1. tetragonal Li₂MgZnAs₂ (P4̄m2, no. 115): r²SCAN volume 18.3 Å³/atom
2. cubic gallium(III) oxide (Ia3̄, no. 206): r²SCAN volume 9.9 Å³/atom; vs experiment: Ga2O3 (C2/m): volume = 10.44 Å³/atom (273 K, diffraction)
3. rhombohedral nickel metasilicate (R3̄, no. 148): HSE06 volume 8.7 Å³/atom
4. tetragonal RuIn₃ (P4₂/mnm, no. 136), (110) in-plane biaxial strain of -1.2%: PBEsol volume 21.7 Å³/atom
5. tetragonal Pb₄ZnS₃Se₂ (I4mm, no. 107): MACE-MPA-0 (machine-learned potential) volume 27.0 Å³/atom
6. rhombohedral Sc₂ZnAl₃ (R3̄m, no. 166): r2SCAN-L volume 17.3 Å³/atom
7. hexagonal ZrNi₂Hg₃ (P6/mmm, no. 191): HSE03 volume 18.4 Å³/atom
8. orthorhombic Ta₃Al₅ (Cmmm, no. 65): r²SCAN volume 16.2 Å³/atom
9. hexagonal ScV₃B₈ (P6/mmm, no. 191): r²SCAN volume 8.2 Å³/atom
10. γ-copper iodide, under an applied pressure of 2 GPa: GFN1-xTB (tight binding) volume 28.6 Å³/atom; vs experiment: CuI (F-43m) at ambient pressure: volume = 29.08 Å³/atom (diffraction)
11. trigonal CoAuIn₃ (P3m1, no. 156), under an applied pressure of 6 GPa: MS2 volume 18.2 Å³/atom
12. cubic La₃YO (Pm3̄m, no. 221): PBEsol volume 26.4 Å³/atom
13. tetragonal Ba₄BiTe₂Br (I4/mmm, no. 139): HSEsol volume 41.9 Å³/atom
14. Zr3IrCoNiAl3 (P-6): r²SCAN volume 16.2 Å³/atom
15. rhombohedral LAO, +2.4% strain applied along the [11̄00] axis: PET-OMat-S (machine-learned potential) volume 11.3 Å³/atom; vs experiment: unstrained LaAlO3 (R-3c): volume = 11.05 Å³/atom (diffraction)
16. Hf2ZrMoC4 (Pmmm): r²SCAN volume 12.0 Å³/atom
17. Sn7S2SeTe4 (R3m): PET-MAD-S 1.6 (machine-learned potential) volume 29.9 Å³/atom
18. tetragonal Mg₂InBi (P4/mmm, no. 123): HSE06 volume 25.1 Å³/atom
19. RbAlBr6 (P1): HSE06 volume 43.2 Å³/atom
20. W3Si4 (I4/mmm): MS0 volume 13.7 Å³/atom
21. orthorhombic Cu₂In (Cmcm, no. 63), (001) in-plane biaxial strain of +0.5%: PBEsol volume 14.8 Å³/atom
22. TaNi6Tl (P4/mmm): LDA volume 12.1 Å³/atom
23. orthorhombic In₂Ga₂As₃Sb (Cmm2, no. 35): PBEsol volume 26.8 Å³/atom
24. tetragonal La₂NiO₂ (I4/mmm, no. 139): HSE12 volume 17.4 Å³/atom